First-principles data

| Formula | Space group | measured | Functional | Volume [Å³/atom] |
|---|---|---|---|---|
| hexagonal Ru$_{3}$YSi$_{2}$ | No. 191 | - | PBEsol | 15.7 |
| MoAl35As18P18 | Pm | - | r²SCANh | 21.6 |
| orthorhombic GeO$_{2}$ | No. 72 | GeO2 (P42/mnm): volume = 9.20 Å³/atom (diffraction) | r2SCAN | 15.5 |
| orthorhombic Au$_{6}$Cu$_{5}$ | No. 71 | - | r2SCAN | 15.3 |
| cubic Al$_{2}$Co | No. 227 | - | r2SCAN | 13.0 |
| monoclinic RhCuTe$_{4}$ | No. 10 | - | r2SCAN | 25.7 |
| NaNi5As3 | Cmcm | - | r2SCAN | 14.4 |
| orthorhombic W$_{2}$O$_{5}$ | No. 65 | - | r2SCAN | 13.2 |
| tetragonal WCsBr$_{6}$ | No. 119 | - | r2SCAN | 38.9 |
| monoclinic SnMgNd$_{2}$O$_{6}$ | No. 14 | - | HSE06 | 12.6 |
| KNa3Li12Si4O16 | I4/m | - | r2SCAN | 10.1 |
| Ni-diopside (NiCaSi$_{2}$O$_{6}$) | - | volume = 10.88 Å³/atom (diffraction) | r2SCAN | 10.9 |
| tetragonal SnGa$_{2}$MgN$_{4}$ | No. 121 | - | r²SCANh | 12.5 |
| trigonal InBi$_{2}$O$_{6}$ | No. 150 | - | r2SCAN | 13.7 |
| trigonal HfMo2O8 | P-3m1 | - | HSE06 | 17.6 |
| monoclinic InVO4 | C2/m | InVO4 (Cmcm): volume = 13.53 Å³/atom (diffraction) | r²SCAN+rVV10 | 13.7 |
| tetragonal GdSeF | No. 129 | - | r2SCAN | 18.3 |
| tetragonal NiCaBN | No. 129 | - | PBEsol | 11.4 |
| monoclinic CoTi$_{16}$Si$_{31}$ | No. 5 | - | r2SCAN | 14.0 |
| orthorhombic InTmCa$_{2}$Se$_{5}$ | No. 36 | - | r²SCAN+rVV10 | 25.4 |
| triclinic Ga$_{27}$As$_{25}$N$_{2}$ | No. 1 | - | r2SCAN | 21.7 |
| rhombohedral WMn$_{3}$O$_{6}$ | No. 146 | WMn3O6 (R-3): volume = 11.96 Å³/atom (diffraction) | r²SCAN+U+rVV10 | 11.4 |
| K2Mo3Se18 | P21 | - | r2SCAN | 28.2 |
| monoclinic FeLiGe$_{2}$O$_{6}$ | No. 15 | FeLiGe2O6 (P21/c): volume = 11.13 Å³/atom (diffraction) | r²SCAN+U | 10.9 |